{"compound": "Rh4AlSi3", "space_group": "R3", "method": "r2SCAN", "formation energy [eV per atom]": -0.87}
{"compound": "Ba6Ti5OS15", "space_group": "C2221", "method": "r2SCAN", "electron mass (along a) [m_e]": 0.78, "electron mass (along b) [m_e]": 1.3, "electron mass (along c) [m_e]": 3.2}
{"compound": "Tl2SbCl5", "space_group": "C2", "method": "r2SCAN+rVV10", "mean Bader charge (Tl) [e]": 0.77, "mean Bader charge (Sb) [e]": 1.68, "mean Bader charge (Cl) [e]": -0.64}
{"compound": "Zr5SiBi3", "space_group": "P63/mcm", "method": "r2SCAN", "shear modulus [GPa]": 62.6, "Young's modulus [GPa]": 158, "Poisson ratio": 0.26, "density [g/cm³]": 9.27, "hydrostatic bulk modulus [GPa]": 109, "universal anisotropy index": 0.02}
{"compound": "YNiBi2", "space_group": "P4/nmm", "method": "r2SCAN", "mean interband ε2 from 800 to 2500 nm": 35}
{"compound": "ScMg3Pd2", "space_group": "Pmc21", "method": "r2SCAN", "width of hyperbolic range [eV]": 0.00, "mean interband ε2 from 800 to 2500 nm": 46}
{"compound": "ordered PdIn0.5Ga2.5", "space_group": "Immm", "method": "r2SCAN", "reflectance (450 nm) [%]": 70, "reflectance (550 nm) [%]": 68, "reflectance (633 nm) [%]": 70, "reflectance (650 nm) [%]": 71}
{"compound": "ordered Hf0.5Zr1.5SnN", "space_group": "P3m1", "method": "r2SCAN", "field gradient Vzz (Hf) [×10²¹ V/m²]": 6.58, "field gradient's asymmetry (Hf)": 0.00, "quadrupole coupling size (Hf) [MHz]": 536, "highest NQR line (Hf) [MHz]": 115}
{"compound": "Ti3Nb2Mn", "space_group": "P21/m", "method": "r2SCAN", "nearest neighbours (Ti–Mn) [Å]": 2.70, "nearest neighbours (Nb–Nb) [Å]": 2.76, "nearest neighbours (Ti–Ti) [Å]": 2.78}
{"compound": "CaPdSi2", "space_group": "Immm", "method": "r2SCAN", "mean Bader basin volume (Ca) [Å³]": 13.0, "mean Bader basin volume (Pd) [Å³]": 21.6, "mean Bader basin volume (Si) [Å³]": 19.3}
{"compound": "CuSiF6", "space_group": "P-1", "method": "HSE06", "theoretical least direct gap [eV]": 4.82}
{"compound": "Ag2BiZnF8", "space_group": "P2/m", "method": "r2SCAN with spin–orbit coupling", "orbital moments (spins along b, Ag) [μB]": 0.042, "orbital moments (spins along [0.19 0 1], Ag) [μB]": 0.058}
{"compound": "V2Fe3Zn2", "space_group": "Cmmm", "method": "r2SCAN", "largest spin moment within a sphere [μB]": 2.46}
{"compound": "K2AcBiTe4", "space_group": "P2/m", "method": "r2SCAN+rVV10", "hole mass (along b) [m_e]": 0.62, "hole mass (at 8° from the normal to the bc plane) [m_e]": 1.1, "hole mass (at 8° from c) [m_e]": 3.1}
{"compound": "Sc2CrSbO8", "space_group": "Cmmm", "method": "r2SCAN+U shifted to the HSE06 gap", "refractive index at 589 nm (along a)": 3.59, "refractive index at 589 nm (along b)": 2.49, "refractive index at 589 nm (along c)": 2.77}
{"compound": "C6H14Cl2N2O2Pt", "space_group": "Pc", "method": "r2SCAN+rVV10", "distance to the next valence band [eV]": 0.00}
{"compound": "Ag3Au", "space_group": "Pmmm", "method": "r2SCAN", "mean interband ε2 from 800 to 2500 nm": 17}
{"compound": "RbKZn2BiAs", "space_group": "P3m1", "method": "r2SCAN+rVV10", "quadrupole coupling size (K) [MHz]": 1.05, "highest NQR line (K) [MHz]": 0.527, "field gradient Vzz (Bi) [×10²¹ V/m²]": -11.5, "field gradient's asymmetry (Bi)": 0.00, "quadrupole coupling size (Bi) [MHz]": 118, "highest NQR line (Bi) [MHz]": 19.6}
{"compound": "TlScS2", "space_group": "P63/mmc", "method": "HSE06", "theoretical band gap [eV]": 1.44, "experimental value": "band gap 1.51 eV (optical)"}
{"compound": "RbGaO2", "space_group": "Pbca", "method": "r2SCAN", "mean Bader basin volume (Rb) [Å³]": 23.4, "mean Bader basin volume (Ga) [Å³]": 8.8, "mean Bader basin volume (O) [Å³]": 16.3}
{"compound": "Ti2Ir2Au", "space_group": "P4/mbm", "method": "r2SCAN", "reflectance (450 nm) [%]": 50, "reflectance (550 nm) [%]": 56, "reflectance (633 nm) [%]": 56, "reflectance (650 nm) [%]": 55}
{"compound": "Ag3MoO3F3", "space_group": "R3", "method": "r2SCAN shifted to the HSE06 gap", "refractive index at 589 nm (across c)": 2.25, "refractive index at 589 nm (along c)": 1.96}
{"compound": "C20H22Mo2N2O8", "space_group": "P-1", "method": "r2SCAN+rVV10", "electron mass (at 13° from c) [m_e]": 2.9, "electron mass (at 13° from the normal to the ac plane) [m_e]": 18}
{"compound": "Rh2MnSi", "space_group": "P4/mmm", "method": "r2SCAN", "mean Bader charge (Rh) [e]": -0.72, "mean Bader charge (Mn) [e]": 0.90, "mean Bader charge (Si) [e]": 0.54}